monoclinic Al<sub>4</sub>BGaP<sub>6</sub> (#8) by MS0 → directionally averaged hole effective mass (harmonic mean) 0.413 m0
monoclinic As<sub>2</sub>BiCa<sub>4</sub>Mg<sub>2</sub>Sb (#8), under uniaxial strain of +0.5% in the [001] direction by PBEsol → directionally averaged hole effective mass (harmonic mean) 0.417 m0, strain energy per atom 0.088 meV/atom, uniaxial stress σ (positive in tension) 0.232 GPa
rhombohedral NaO<sub>2</sub>Sc (#166) by mTASK (remark: doubtful) → directionally averaged hole effective mass (harmonic mean) 1.149 m0
KNiO6I (P312), +2.4% uniaxial strain along [0001], other dimensions held by vdW-DF-C09 (remark: doubtful) → directionally averaged hole effective mass (harmonic mean) 4.251 m0
tetragonal Ge<sub>3</sub>O<sub>8</sub>Sn<sub>5</sub> (#99), ε<sub>biax</sub> = -2.4% in the (001) plane by rev-vdW-DF2 → directionally averaged hole effective mass (harmonic mean) 2.075 m0, strain energy per atom 12.09 meV/atom, avg. in-plane stress (+ = tension) -4.878 GPa
rhombohedral Al<sub>3</sub>BGaP<sub>5</sub> (#160), ε<sub>biax</sub> = -1% in the (10-10) plane by PBEsol → directionally averaged hole effective mass (harmonic mean) 0.309 m0, strain energy per atom 2.314 meV/atom, avg. in-plane stress (+ = tension) -1.974 GPa
tetragonal As<sub>2</sub>Cd (#98), ε<sub>biax</sub> = -0.8% in the (100) plane by HLE17 (remark: doubtful) → directionally averaged hole effective mass (harmonic mean) 0.288 m0 [observed: unstrained As2Cd (I4122): hole mass 0.346 m_e (in the basal plane, cyclotron resonance)]
Pb5CdS3Te3 (P3m1) by PBEsol (remark: doubtful: the gap is so narrow that the bands may be inverted) → directionally averaged hole effective mass (harmonic mean) 0.253 m0
CuNCO (P21/m), +1.5% biaxial strain in the (001) plane by rev-vdW-DF2 → directionally averaged hole effective mass (harmonic mean) 1.715 m0, strain energy per atom 0.237 meV/atom, avg. in-plane stress (+ = tension) 0.266 GPa
CsB3S5 (P1), +3% uniaxial strain along [100] by optB88-vdW (remark: doubtful) → directionally averaged hole effective mass (harmonic mean) 2.189 m0
triclinic Al<sub>5</sub>AsGaN<sub>5</sub> (#1), ε<sub>biax</sub> = -1.2% in the (001) plane by PBEsol → directionally averaged hole effective mass (harmonic mean) 0.739 m0, strain energy per atom 3.083 meV/atom, avg. in-plane stress (+ = tension) -3.420 GPa
monoclinic Ge<sub>4</sub>SSe<sub>3</sub> (#6), under uniaxial strain of -1% in the [010] direction by r2SCAN+rVV10 → directionally averaged hole effective mass (harmonic mean) 1.075 m0, strain energy per atom 0.448 meV/atom, uniaxial stress σ (positive in tension) -0.613 GPa
triclinic C<sub>26</sub>H<sub>12</sub>Se<sub>8</sub> (#2) by r2SCAN+D3(BJ) (remark: doubtful) → directionally averaged hole effective mass (harmonic mean) 2.818 m0
tetragonal Li<sub>2</sub>MnSe<sub>4</sub>Si (#121), +2.25% (001) biaxial strain, out-of-plane dimension fixed by MS2 → directionally averaged hole effective mass (harmonic mean) 1.642 m0, maximum local spin moment 4.324 μ_B
trigonal Cl<sub>6</sub>InPbSc (#149) by r2SCAN → directionally averaged hole effective mass (harmonic mean) 1.679 m0, polycrystalline shear modulus in the Voigt-Reuss-Hill approximation 4.56 GPa, VRH Young's modulus 12.59 GPa, elastic stiffness c11 33.51 GPa, elastic stiffness c12 25.95 GPa
monoclinic Ge<sub>2</sub>S<sub>3</sub>Te (#5), under uniaxial strain of -0.5% in the [010] direction by r2SCAN (remark: doubtful) → directionally averaged hole effective mass (harmonic mean) 1.416 m0
trigonal F<sub>6</sub>LiNaTi (#149) by TPSS (remark: doubtful) → directionally averaged hole effective mass (harmonic mean) 2.586 m0
GaSbO4 (Pnc2) by AM05 (remark: doubtful) → directionally averaged hole effective mass (harmonic mean) 2.655 m0
AlCuS2 (R-3m), on the lattice of ScCuS2 by r2SCAN → directionally averaged hole effective mass (harmonic mean) 0.916 m0 [observed: unstrained AlCuS2 (I-42d): hole mass 1.1 m_e (single crystal, heavy holes, topmost valence band V1, from exciton translation mass 1.0-1.3, exciton reflectivity analysis)]
triclinic C<sub>6</sub>H<sub>10</sub>Br<sub>2</sub>HgN<sub>2</sub>S<sub>4</sub> (#2), at 6 GPa by r2SCAN+D3(BJ) → directionally averaged hole effective mass (harmonic mean) 1.717 m0
trigonal BaPb<sub>2</sub>Te<sub>3</sub> (#164), ε<sub>biax</sub> = -0.5% in the (0001) plane by GLLB-SC → directionally averaged hole effective mass (harmonic mean) 0.343 m0
monoclinic C<sub>7</sub>H<sub>8</sub>S (#4), at 2 GPa by r2SCAN+rVV10 → directionally averaged hole effective mass (harmonic mean) 6.033 m0
triclinic C<sub>20</sub>H<sub>20</sub>S<sub>2</sub> (#2) by HISS (remark: doubtful) → directionally averaged hole effective mass (harmonic mean) 3.377 m0
trigonal K<sub>2</sub>O<sub>7</sub>PbSi<sub>2</sub>Sr (#143) by LDA (remark: doubtful) → directionally averaged hole effective mass (harmonic mean) 7.074 m0
orthorhombic CH<sub>4</sub>N<sub>2</sub>Se (#18) by TASK (remark: doubtful) → directionally averaged hole effective mass (harmonic mean) 1.698 m0
chalcopyrite As<sub>2</sub>SiZn (#122), uniaxial [001] strain of +3.6%, laterally clamped by PBEsol → directionally averaged hole effective mass (harmonic mean) 0.137 m0, strain energy per atom 9.321 meV/atom, uniaxial stress σ (positive in tension) 3.922 GPa
monoclinic CdI<sub>2</sub>O<sub>2</sub>Sn<sub>2</sub> (#12) by rev-vdW-DF2 → directionally averaged hole effective mass (harmonic mean) 0.876 m0
trigonal CsF<sub>6</sub>KSn (#149) by PBEsol+D3(BJ) (remark: doubtful: it relaxed to a cell whose proportions differ from the given one's by over 8%) → directionally averaged hole effective mass (harmonic mean) 3.024 m0
tetragonal Cu<sub>2</sub>HfMnS<sub>4</sub> (#121) by r2SCAN+rVV10 → directionally averaged hole effective mass (harmonic mean) 1.480 m0, maximum local spin moment 4.334 μ_B
orthorhombic B<sub>4</sub>N<sub>5</sub>Sc (#44) by mTASK (remark: doubtful) → directionally averaged hole effective mass (harmonic mean) 1.004 m0
tetragonal BiPSSr<sub>4</sub> (#107), at 2 GPa by PBEsol+D3(BJ) → directionally averaged hole effective mass (harmonic mean) 0.420 m0
monoclinic C<sub>6</sub>H<sub>8</sub>N<sub>2</sub>O<sub>2</sub>Se (#14), in the unit cell of C<sub>6</sub>H<sub>8</sub>N<sub>2</sub>O<sub>2</sub>S by r2SCAN+D3(BJ) → directionally averaged hole effective mass (harmonic mean) 4.099 m0